Simulation summary

* Ta6Au5C4 [P3m1, no. 156]: r2SCAN volume per atom 14.4 A^3/atom
* Ba3Ge4 [P4_2/mnm, no. 136]: PBEsol volume per atom 29.7 A^3/atom [experiment: volume 31.93 Å³/atom (diffraction)]
* FeAl [P4/mmm, no. 123]: r2SCAN volume per atom 12.8 A^3/atom [experiment: FeAl (Pm-3m): volume 12.32 Å³/atom (diffraction)]
* LiGdHg16Be2Se20 [P-4, no. 81]: r²SCAN+rVV10 volume per atom 27.4 A^3/atom
* W2Zn [Cmme, no. 67]: OFR2 volume per atom 15.2 A^3/atom
* Pr2NiZn [P2_1/m, no. 11]: r2SCAN volume per atom 24.3 A^3/atom
* RbCa23Zr3TaO32 [Cm]: r²SCAN0 volume per atom 14.4 A^3/atom
* Hf3CuBe5 [Cmc2_1, no. 36]: r2SCAN volume per atom 13.4 A^3/atom
* WRu3 [P63/mmc]: r2SCAN volume per atom 14.1 A^3/atom
* Ta4Zn [P21/m]: r2SCAN volume per atom 17.3 A^3/atom
* BiGaF8 [P-1, no. 2]: HSE06+D3 volume per atom 14.3 A^3/atom
* Li3La3Sb4 [I-43d, no. 220]: r²SCAN+rVV10 volume per atom 25.2 A^3/atom
* Cd9Te7Se2 [Cmc21]: r²SCAN+rVV10 volume per atom 33.1 A^3/atom
* Ni2Zn3Sn2 [P6_3/mmc, no. 194]: r2SCAN volume per atom 17.4 A^3/atom
* Zn6As3Br2Cl [I2_12_12_1, no. 24]: r2SCAN volume per atom 24.4 A^3/atom
* Zr2TaSi2 [P4/mbm, no. 127]: PBEsol volume per atom 17.2 A^3/atom